Calculations on a neutral chromium-on-tantalum antisite in chromium tantalate (CrTaO$_4$) [#65] (biaxial ε$_∥$ = -3% on (001) ≡ {001}_tet, 24 atoms/cell) with PBE yield a mean outward shift of the defect site's first shell of neighbours of -0.006 Å and a largest shift of a host atom of 0.108 Å. Calculations on the (110) facet of γ-cuprous iodide (19.0 Å slab) with PBEsol yield an electron affinity of 3.19 eV. Experimentally, CuI (F-43m) has an electron affinity of 2.1 eV. With PBEsol, we obtain for Hg$_4$Se$_3$S [#215] a volume of 28.1 Å³/atom. Calculations on Bi2S3 [R-3m] with PBE+D3(BJ) yield a volume of 25.4 Å³/atom. In the lab, Bi2S3 (Pnma) shows a volume of 25.11 Å³/atom (diffraction). Calculations on a substitutional antimony impurity at the molybdenum site in MoSSe [#164] ((0001) biaxial strain ε$_∥$ = -3% (ordered-cell indexing), 1 of 8 sublattice sites) with LDA (remark: doubtful) yield a net spin moment of the cell of 0.248 μB and a largest spin moment on one atom of 0.028 μB. Calculations on the (10-10) facet of CoAg [#194] (4.6 Å slab) with PBEsol yield a work function of 4.77 eV. With PBEsol, we obtain for the (100) surface of MoAs2 [I4/mmm] (5.0 Å film) a work function of 4.28 eV. With PBEsol, we obtain for the (110) surface of chalcopyrite CuAlS2 [I-42d] (3.8 Å film) an electron affinity of 3.07 eV.